DFT results

According to PET-OMat-S (machine-learned potential), C15 HfNi2 has a Hill-averaged shear modulus G_H of 69.87 GPa, a Hill-averaged Young's modulus of 184.8 GPa, a c11 of 248.3 GPa, a c12 of 136.3 GPa, a c44 of 80.99 GPa and a ν_H of 0.323.
According to PBEsol, tetragonal Au3 Pt4 Sn1 [I4/mmm] has an average volume per atom of 16 Å³ per atom.
According to rVV10, triclinic C5H5NTe3 [P-1] has an E_f of 0.3 eV/atom.
According to LDA, rhombohedral Nb3 Ta2 Ti2 [R-3m] (with the lattice vectors of Ta2W3Ti2) has a near-Fermi-level density of states (DOS, window half-width ≈ 0.2 eV) of 1.653 states/eV per atom.
According to PBEsol, tetragonal Cl4 Li2 Mn1 [I-4] (UUD spin structure) has an average nearest-neighbor distance of 2.340 Å.
At the PBEsol level, orthorhombic Br4 Hg1 Li2 [Aem2] shows an E_f of -1.2 eV/atom.
According to PBE0, Al2PAs [R-3m] has a computed E_g (direct) of 1.896 eV.
According to HSE06+D3(BJ), Hf2TaTe6 [C2/m] has a computed energy band gap of 0.0 eV.
At the WC level, tetragonal Ag1 Ta1 [P4/nmm] shows a near-Fermi-level density of states (DOS, window half-width ≈ 0.2 eV) of 0.822 states/eV per atom and a mean Fermi velocity ⟨v_F⟩ of 4.076 10⁵ m/s.
At the PBEsol0 level, monoclinic Al2 As5 Ga1 In3 P1 [Cm] shows a strong-absorption onset (α = 10 μm⁻¹) of 2.899 eV, an optical reflectance for 589 nm light of 30.18 %, a real refractive index (589 nm) of 3.412, an optical constant k at λ = 589 nm of 0.284, a real refractive index (193 nm) of 1.962 and an optical constant k at λ = 193 nm of 2.533.
At the PET-OMAD-S (machine-learned potential) level, rhombohedral Al6 N5 P1 [R3] (remark: without LO-TO splitting) shows a highest Γ-point phonon frequency of 700 cm-1.
According to r2SCAN-L, tetragonal Cd1 Pb3 Se4 [P4/mmm] (+2% biaxial strain in (100), no Poisson relaxation) has a strain energy per atom of 7.717 meV atom⁻¹ and an avg. in-plane stress (+ = tension) of 2.090 GPa.
According to PET-OMat-S (machine-learned potential), orthorhombic Cr1 Mo1 N3 Zr1 [Imm2] (remark: without LO-TO splitting) has a highest Γ-point phonon frequency of 835 cm-1.
At the WC level, rhombohedral Ge2 Hf3 N8 Si1 [R3m] shows a computed energy band gap of 0.0 eV.
At the MACE-MPA-0 (machine-learned potential) level, trigonal C1 Ge3 Sn8 [P3m1] shows an E_f of 0.3 eV/atom.
At the MACE-MPA-0+D3(BJ) (machine-learned potential) level, SrRuTeO6 [P-31m] shows an E_f of -1.6 eV/atom.
At the PBE0@PBE level, demicheleite-(Cl) (bismuth sulfochloride) shows a computed E_g (direct) of 3.288 eV. As measured, it has a band gap of 1.89 eV (SbSI type).
According to HSE06, Zn2GaAl [Pmma] has a near-Fermi-level density of states (DOS, window half-width ≈ 0.2 eV) of 0.266 states/eV per atom.
At the PBEsol level, hexagonal Hf1 Sc1 Y2 Zn12 [P-6m2] shows an average volume per atom of 17 Å³ per atom.
At the r2SCAN+D4+SOC level, triclinic C10H11NTe [P-1] (pressure: 4 GPa) (remark: doubtful) shows a conduction-band effective mass of 2.38 mₑ.
At the SevenNet-l3i5 (machine-learned potential) level, hexagonal Ga1 Mn6 Si5 Zr1 [P-6m2] shows a bulk modulus B of 173 GPa.
At the r2SCAN+rVV10 level, Cd2Sn2Se3Te [Amm2] shows a ρ_calc of 6.464 g/cm³, an average nearest-neighbor distance of 2.786 Å, an a-axis length of 8.464 Å, a unit-cell parameter b of 4.112 Å, a unit-cell parameter c of 12.20 Å and a ⟨d_NN⟩ (Cd site, 5-fold coordination) of 2.927 Å.
At the SCAN0 level, orthorhombic Cd1 Pb1 Se2 [Pmc21] shows a computed energy band gap of 2.7 eV.
According to PBEsol, trigonal As2 Li2 Th1 [P-3m1] has a lowest zone-center optical phonon frequency (negative if imaginary) of 125.7 cm-1.
According to vdW-DF-cx, rhombohedral sodium trichloride [R-3m] (remark: doubtful) has a m_h* (harmonic average over directions) of 2.505 mₑ.
According to HSE06+D3, C6H4N2O4 [P21/c] (at 4.5 GPa) has a computed energy band gap of 3.1 eV.
According to LDA, Pt4NiCuGa2 [P4/mmm] has a computed energy band gap of 0.0 eV.
According to PBEsol, triclinic NaC9H7O7 [P-1] (uniaxial strain ∥ [001]: -0.5%) (remark: without LO-TO splitting) has a highest Γ-point phonon frequency of 3357 cm-1.
According to PET-OMat-S (machine-learned potential), MgIn2GeN4 [I-42m] has a bulk modulus B of 129 GPa.
At the PBEsol level, magnesium aluminate spinel shows an average volume per atom of 10 Å³ per atom. Measurements on MgAl2O4 (Fd-3m) find a volume of 9.87 Å³/atom (diffraction).
According to PET-OMAD-S (machine-learned potential), orthorhombic Au1 Ni2 Sn1 [Ama2] (pressure: 4 GPa) has an average volume per atom of 14 Å³ per atom.
According to evGW0@r2SCAN, orthorhombic perovskite strontium stannate [Pnma] has a computed energy band gap of 4.2 eV. Experiment gives SrSnO3 (Pnma) an optical gap of 4.06 eV (perovskite).